Computed values

[a learned potential, quasi-harmonic to first order, on a structure that the potential relaxed and DFT didn't] monoclinic Pr2MgCu2Ag4 (C2/m, #12): αL (directional avg., 300 K, ML potential) = 17.8 ppm/K, mean αL (ML potential, 300–1000 K) = 18.2 ppm/K, thermodynamic Grüneisen parameter at 300 K computed with a machine-learned interatomic potential = 2.01, thermal pressure coefficient at 300 K from a machine-learning potential = 4.16 MPa/K
[PBEsol with the coupling to phonons] orthorhombic CuTe: electronic heat capacity coefficient γel = 2.56 mJ/(mol K²)
[DFT (PBEsol)] hexagonal Y3PtCd5 (P-6, #174): density = 8.37 g cm⁻³, Fermi-level density of states = 0.72 per eV per atom
[vdW-DF3-opt2] Zr2H2O3 (R-3m): volume = 11 A^3/atom
[r²SCAN, from the elastic constants] monoclinic ZnBeB2O5 (P21/c, #14): compressional wave speed in the polycrystal = 7.09 km/s, polycrystalline transverse sound velocity = 4.07 km/s, Debye temperature (TD) derived from the elastic tensor = 615 K
[DFT (r2SCAN)] hexagonal Mn2BiSb (P-6m2, #187): E_form = -0.1 eV atom⁻¹
[r²SCAN+rVV10] Na2LiAlF6 (P21/c) (remark: without LO-TO splitting): maximum zone-center phonon frequency (no LO-TO splitting) = 647 cm⁻¹
[r²SCAN+rVV10] RaBaBi (I4/mmm): E_form = -0.9 eV atom⁻¹
[DFT (r2SCAN)] monoclinic Ca5Sb6P2 (C2/m, #12): E_form = -0.8 eV atom⁻¹
[r²SCAN+rVV10] trigonal Mg2Zn2Nb2O9 (P-3c1, #165), spin-paired calculation: E_form = -2.7 eV atom⁻¹
[r²SCAN+rVV10] BaSrNH (P3m1): density = 4.76 g cm⁻³, energy above the convex hull of competing phases = 32 meV atom⁻¹, cohesive energy (E_coh) = 3.57 eV atom⁻¹
[at 0 K, r²SCAN] monoclinic RbKTa2O6 (Cm, #8): largest component of the clamped Pockels tensor = 76.13 pm/V, clamped (n³r)_max = 810.9 pm/V, largest clamped electro-optic figure of merit n³r/ε with ε along the field = 8.68 pm/V
[DFT (r2SCAN)] orthorhombic TaVO5 (Cmcm, #63): volume = 17 A^3/atom; vs lab value: TaVO5 (Pnma): volume = 16.19 Å³/atom (diffraction)
[DFT (PBEsol)] cubic Ru2BeAl (Fm-3m, #225): logarithmic average phonon frequency ω_log = 8.9 meV, London penetration depth λL in the clean limit = 33 nm, intrinsic coherence length ξ0 = 44 nm, superconducting gap variation over the Fermi surface = 40 %, twice the first moment of the Eliashberg function α²F(ω) = 286 meV²
[DFT (r2SCAN)] KVW2O9 (Cmm2): E_form = -2.4 eV atom⁻¹
[Slack's formula on r²SCAN's elastic constants] tetragonal BaPbW2O8 (I-4, #82): lattice thermal conductivity at 300 K from the Slack model = 0.7 W/(m·K)